{"compound": "monoclinic Mg2Zn2STe3", "space_group": "Pm, #6", "system": "under biaxial strain of -0.8% in the (001) plane", "method": "GGA-PBEsol", "average volume per atom [Å³/atom]": 27.6}
{"compound": "matlockite-type BaFBr", "method": "CHGNet 0.3.0 (machine-learned potential)", "average volume per atom [Å³/atom]": 26.4, "observed": "volume = 25.20 Å³/atom (diffraction)"}